Simulation summary

1. antifluorite lithium oxide, +0.8% (111) biaxial strain: GW (G0W0@PBE) calculated E$_{gap}$ 7.23 eV; vs experimental value: unstrained Li2O (Fm-3m): band gap 8.0 eV
2. Ge$_{2}$SiN$_{4}$ (I$\bar{4}$2d), -3% strain applied along the [100] axis: DFT (PBE) calculated E$_{gap}$ 2.48 eV
3. InAlO$_{3}$ (R3c): DFT (PBE) calculated E$_{gap}$ 2.28 eV
4. rock-salt potassium bromide, at p = 3 GPa: B3LYP calculated E$_{gap}$ 6.34 eV; vs experimental value: KBr (Fm-3m) at ambient pressure: band gap 7.4 eV
5. PbRuP2 (R3m), at 2 GPa: revTPSS calculated E$_{gap}$ 0.00 eV
6. TiV$_{2}$NbO$_{8}$ (Pm): r2SCAN meta-GGA calculated E$_{gap}$ 0.00 eV
7. ordered Hf$_{0.5}$Zr$_{0.5}$S$_{2}$ (P2/m), strained +4.5% in shear between [010] and [100]: HSE06@PBE calculated E$_{gap}$ 1.58 eV
8. Al$_{4}$PAs$_{2}$Sb (Pmm2), (001) plane strained biaxially by +3%, remaining dimensions unchanged: HSE06@PBE calculated E$_{gap}$ 1.48 eV